Computed values

We ran HSE06 hybrid DFT on BaY₂Mo₄O₁₆ (C2/c, No. 15) and found that its calculated minimum direct band gap is 4.75 eV and its calculated band gap with SOC is 4.75 eV.
In the lab, LaOS (Cmce) shows a band gap of 2.56 eV (powder, diffuse reflectance). When LaOS (Cmce, No. 64) is calculated with HSE06 hybrid DFT, the calculated minimum direct band gap is 3.07 eV and the calculated band gap with SOC is 2.50 eV.
When RbLi₂(OH)₃ (P2₁/m, No. 11) is calculated with HSE06 hybrid DFT, the calculated minimum direct band gap is 6.40 eV and the calculated band gap with SOC is 6.40 eV.
We ran r2SCAN meta-GGA on CsRb₂Sn₂F₇ (C2/m, No. 12) and found that its calculated minimum direct band gap is 3.81 eV and its calculated band gap with SOC is 3.60 eV.
When Ba₃GeN (C2/m, No. 12) is calculated with HSE06 hybrid DFT, the calculated minimum direct band gap is 0.63 eV and the calculated band gap with SOC is 0.40 eV.
When C4H5N3S (P21/c) is calculated with HSE06 hybrid DFT, the calculated minimum direct band gap is 3.52 eV and the calculated band gap with SOC is 3.49 eV.
When C₁₈H₁₂ClCu₂N₄O₂ (Ama2, No. 40) is calculated with r2SCAN+rVV10, the calculated minimum direct band gap is 1.41 eV.
When Ac2SnAt2 (R-3m) is calculated with HSE06 hybrid DFT, the calculated minimum direct band gap is 0.83 eV, the calculated band gap with SOC is 0.46 eV and the calculated Eg^dir (with SOC) is 0.70 eV.
When K₂NiSe₂ (Immm, No. 71) is calculated with r2SCAN+rVV10, the calculated minimum direct band gap is 1.09 eV.
When CaZrO₃ (Pbam, No. 55) is calculated with HSE06 hybrid DFT, the calculated minimum direct band gap is 5.33 eV and the calculated band gap with SOC is 5.33 eV.
We ran r2SCAN+rVV10 on KNaCuBr₄ (P-1, No. 2) and found that its calculated minimum direct band gap is 0.41 eV.
We ran HSE06 hybrid DFT on EuBrCl (Pnma, No. 62) and found that its calculated minimum direct band gap is 3.27 eV.
We ran HSE06 hybrid DFT on Ca₃UP₄ (P2/c, No. 13) and found that its calculated minimum direct band gap is 1.62 eV, its calculated band gap with SOC is 1.14 eV and its calculated Eg^dir (with SOC) is 1.14 eV.
We ran HSE06 hybrid DFT on SiTe2 (P21/c) and found that its calculated minimum direct band gap is 1.83 eV, its calculated band gap with SOC is 1.15 eV and its calculated Eg^dir (with SOC) is 1.80 eV.
We ran HSE06 hybrid DFT on KBeVSe₃ (Cmcm, No. 63) and found that its calculated minimum direct band gap is 1.25 eV.
When Tl₂Ge₃Br₈ (C2/m, No. 12) is calculated with HSE06 hybrid DFT, the calculated minimum direct band gap is 2.99 eV, the calculated band gap with SOC is 2.80 eV and the calculated Eg^dir (with SOC) is 2.92 eV.